Calculated properties

compound & symmetry & system & lab value & method & remark & result \\
\hline
MoWS$_4$ & No. 8 & - & MoWS4 (alloy, P63/mmc): band gap 1.4 eV (photoluminescence at ambient conditions) & GGA-PBE & - & calculated energy gap 0.97 eV \\
V$_2$CN & No. 123 & (110) facet, slab thickness = 4.1 Å & - & GGA-PBE & - & workfunction 3.71 eV \\
Bi2O2Te & I4/mmm & (101) surface, 11.5 Å film & - & GGA-PBE & - & calculated lowest direct band-gap energy E$_{dir}$ 0.742 eV \\
BaSrZn2O2S2 & Amm2 & (010) surface, 9.6 Å film & - & r²SCAN & - & IP 4.82 eV \\
SnPbCs$_2$I$_6$ & No. 26 & - & - & SevenNet-0 (machine-learned potential) & - & E$_f$ -1.16 eV atom⁻¹ \\
Y2ScAlN4 & R-3m & - & - & GGA-PBE & - & compression modulus 179 GPa \\
zinc-blende InP & F-43m & - & bulk modulus 71.1 GPa (zincblende, 300 K, derived from measured elastic constants, ultrasonic wave velocity) & LDA & - & compression modulus 71 GPa \\
CdMgO$_2$ & No. 123 & - & - & PBE+D3(BJ) & - & average volume per atom 11.8 Å3/atom \\
shcherbinaite (vanadium pentoxide) & - & (010) facet, slab thickness = 17.4 Å & - & LDA & - & IP 6.56 eV \\
TiZrHf$_2$O$_8$ & No. 111 & N$_{O}$ defect (4-fold site), on 1 of 16 sublattice sites & - & GGA-PBEsol & - & total spin magnetic moment of the cell 1 Bohr magnetons; largest local magnetic moment (spin contribution) 0.180 Bohr magnetons \\
ZnCdSe$_2$ & No. 156 & (11$\bar{2}$0) facet, slab thickness = 8.4 Å & - & GGA-PBE & - & nearest-neighbor distance averaged over all atoms 2.486 Å; slab thickness between the outermost nuclei 6.964 Å; smallest interatomic separation 2.405 Å \\
AlIn$_2$SbAs$_2$ & No. 156 & (11$\bar{2}$0) facet, slab thickness = 4.4 Å & - & HSE & - & calculated lowest direct band-gap energy E$_{dir}$ 2.243 eV \\
BiAu$_2$Pb$_6$Ag$_6$Sb & No. 38 & - & - & revPBE & - & density of electronic states g(E) within roughly 0.4 eV on either side of the Fermi level 0.362 states/eV per atom \\
SnGeS$_3$Se & No. 12 & Br$_{S}$ defect (next to 1 Ge and 2 Sn), on 1 of 12 sublattice sites & - & MACE-MPA-0 (machine-learned potential) & - & energy of substitution -0.59 eV \\
ZnCd$_2$Te$_3$ & No. 44 & - & - & r²SCAN & - & lattice constant a 4.516 Å; lattice parameter b 13.59 Å; unit cell dimension c 6.430 Å; density 5.665 g/cm^3; nearest-neighbor distance averaged over all atoms 2.714 Å; smallest interatomic separation 2.647 Å \\
HfSi$_3$O$_8$ & No. 5 & Si$_{i}^{0}$ defect, 24-atom simulation cell, with respect to the elemental phases & - & GGA-PBEsol & - & E$_{form}$ 3.11 eV \\
α-calcium pentafluoroaluminate & - & Vac$_{F}^{0}$ defect (site 1 of 3), simulation box of 28 atoms & - & GGA-PBE & - & mean outward NN displacement Δr around the defect -0.048 Å; maximum displacement of a host atom from its unrelaxed position 0.065 Å \\
Sn$_2$Ge$_3$Si$_3$ & No. 156 & - & - & PET-OMat-S (machine-learned potential) & - & compression modulus 58 GPa \\
Sn2Si3C4Ge & R3m & (11-20) surface, 3.4 Å film & - & MACE-MPA-0 (machine-learned potential) & - & surface energy γ 0.92 J/m² \\
Zn$_2$TeSe & No. 8 & - & - & r²SCAN & - & E$_f$ -0.69 eV atom⁻¹ \\
AlCl3 & - & Se at the Cl position (Se(Cl)) in a sheet, under +1% of biaxial strain in its plane, 4.17% Se & - & GGA-PBEsol & - & EA 6.17 eV \\
Hf2ZrSSe5 & Cm & - & - & PET-OMAD-S+D3(BJ) (machine-learned potential) & - & compression modulus 43 GPa \\
TiCaB$_4$C$_4$ & No. 83 & B$_{C}^{0}$ defect, simulation box of 40 atoms & - & GGA-PBEsol & - & density of electronic states g(E) within roughly 0.4 eV on either side of the Fermi level 0.185 states/eV per atom \\
VNb$_3$Se$_8$ & No. 156 & Va$_{Nb}^{0}$ defect (site 1 of 3), simulation box of 36 atoms & - & PBE+D3(BJ) & - & mean outward NN displacement Δr around the defect -0.075 Å; maximum displacement of a host atom from its unrelaxed position 0.108 Å \\
SnSi4C5 & P3m1 & Ge substituting for Si (site 4 of 4), 1 in 16 & - & HSE06@PBE & - & calculated maximum bandgap in the neighbourhood of the Fermi energy 1.885 eV; calculated HOMO-LUMO energy gap ΔE$_{HL}$ 1.885 eV \\
SnSi2 & I4/mmm & - & - & vdW-DF-cx & - & average volume per atom 19.6 Å3/atom \\
corundum-type indium oxide & - & (0001) facet, slab thickness = 7.3 Å & bulk In2O3 (Ia-3): band gap 2.7 eV & HSE06@PBE & - & calculated lowest direct band-gap energy E$_{dir}$ 3.032 eV \\
reidite (zirconium silicate) & No. 88 & (001) facet, slab thickness = 5.2 Å & - & LDA & doubtful: it includes the strain energy of another functional's geometry & surface energy γ 1.35 J/m² \\
YAgCs$_2$Br$_6$ & No. 225 & H$_{i}^{0}$ defect, simulation box of 30 atoms & - & GGA-PBEsol & - & calculated maximum bandgap in the neighbourhood of the Fermi energy 2.078 eV; calculated HOMO-LUMO energy gap ΔE$_{HL}$ 2.078 eV \\
ZrHf & - & (11-20) film, approximately 8 Å thick, with Ga on the outermost Hf sites & - & LDA & - & density of electronic states g(E) within roughly 0.2 eV on either side of the Fermi level 1.368 states/eV per atom \\
vacancy-ordered double perovskite cesium hexachlorostannate & No. 225 & (111) facet, slab thickness = 6.0 Å & - & PBE+D3 & - & surface energy γ 0.17 J/m² \\
rosiaite (lead metaantimonate) & - & - & volume 14.49 Å³/atom (diffraction) & SevenNet-0 (machine-learned potential) & - & average volume per atom 15.3 Å3/atom \\